Calculated properties

We ran r2SCAN meta-GGA on monoclinic Nb2InScS4Se4 in Cm (remark: doubtful: it includes the strain energy of another functional's geometry) and found that its heat of formation is -1.06 eV/atom.

When SnSiGe2 in I-42d is calculated with DFT-LDA, the heat of formation is 0.04 eV/atom.

We ran DFT (PBEsol) on monoclinic PbSn2Si2Ge5 in C2 and found that its heat of formation is 0.10 eV/atom.

When indium antimonide is calculated with revPBE (remark: doubtful: it includes the strain energy of another functional's geometry), the heat of formation is -0.13 eV/atom. In experiments on it, the formation enthalpy is -30.5 kJ/mol.

When trigonal TiWN2 in P-3m1 is calculated with DFT (PBEsol) (remark: doubtful: it includes the strain energy of another functional's geometry), the heat of formation is -1.12 eV/atom.

We ran DFT-LDA on monoclinic SnVS3Se in P21/m (remark: doubtful: it includes the strain energy of another functional's geometry) and found that its heat of formation is -0.59 eV/atom.

We ran DFT (PBEsol) on pyrite iron disulfide in Pa-3 (remark: doubtful: it includes the strain energy of another functional's geometry) and found that its heat of formation is -0.71 eV/atom. Experimentally, FeS2 (Pa-3) has a formation enthalpy of -172 kJ/mol (pyrite, 298 K).

We ran DFT (PBEsol) on monoclinic ZnMg3SSeTe2 in Pm and found that its heat of formation is -0.89 eV/atom.